DFT results

compound; symmetry; functional; shear elastic modulus [GPa]; elastic modulus [GPa]; observed
tetragonal In8BeZn4CdPbSe20; I-4; r2SCAN+rVV10; 20; 50; -
tetragonal Bi2Ca4O; I-42d; DFT (r2SCAN); 12; 33; -
orthorhombic PtIr2Cs2Ge3; Cmcm; DFT (r2SCAN); 15; 40; -
tetragonal WBO4; I4_1/amd; r2SCAN+U; 129; 334; -
tetragonal Ni4Co4Mn4GeSi3; P4mm; DFT (r2SCAN); 89; 234; -
hexagonal Al6Mo7B28; P6/m; DFT (r2SCAN); 159; 389; -
CsRb2MoO5; I4/mcm; r2SCAN+U; 12; 31; -
tetragonal Sc2Si2O7 (scandium pyrosilicate); P4_12_12; DFT (r2SCAN); 92; 236; Sc2Si2O7 (beta (type C), C2/m): Young's modulus 229 GPa (ceramic, 300 K, nanoindentation)